With r²SCAN, we obtain for Al2Ca2MgTl4 (P-1, triclinic) (ordered P-1 structure with 33% unlike-atom pairs) (remark: doubtful: it includes the strain energy of another functional's geometry) a total energy with respect to the C2/m-ordered phase of 24.85 meV/atom. With HSE06, we obtain for F6K2U (P-62m, hexagonal) a largest local spin magnetic moment μ_spin of 1.967 Bohr magnetons. Calculations on Ge2SeTe (Pmn21, orthorhombic) with rev-vdW-DF2 yield an enthalpy of formation of -0.14 eV/atom. Calculations on CoTi2 (I4/mmm, tetragonal) (-1.2% [110] uniaxial strain) with HSE03 yield a net magnetic moment μ of 0.19 μB/atom. Calculations on S4Se4Sn3W (Pm, monoclinic) with rev-vdW-DF2 yield an enthalpy of formation of -0.40 eV/atom. Calculations on PdPt2Sb2 (R-3m, rhombohedral) with LDA yield a density of states within about 0.2 eV of the Fermi energy of 0.374 states/eV per atom. Calculations on C4Ge3Si5Sn2 (R3m, rhombohedral) with rev-vdW-DF2 yield a density of states within about 0.4 eV of the Fermi energy of 0.195 states/eV per atom. With HSE06, we obtain for hexagonal LiO (P63/mmc, hexagonal) a mean atomic volume of 8.0 Å³ per atom. Experimentally, it has a volume of 8.47 Å³/atom (diffraction). With HSE06, we obtain for Cu2ZnSiTe4 (Fmm2) a photon energy at which the absorption coefficient reaches 10 μm⁻¹ of 1.903 eV, a reflectance at 589 nm of 32.80 %, an index of refraction at 589 nm of 3.532, an imaginary refractive index (589 nm) of 0.696, an index of refraction at 193 nm of 2.050 and an imaginary refractive index (193 nm) of 2.287. With r²SCAN, we obtain for Ba2AlNbO6 (Fm-3m) (remark: doubtful) an electron band mass of 1.07 mₑ. With mBJ, we obtain for gamma-Ge3N4 (Fd-3m) (-0.8% biaxial strain in the (110) plane) a median optical transition energy E_med of 9.570 eV. Calculations on Fe4IrPdSi2 (P-4m2, tetragonal) with PET-OMat-S (machine-learned potential) yield a lowest ω_opt(Γ) (< 0 if imaginary) of 82.24 cm-1.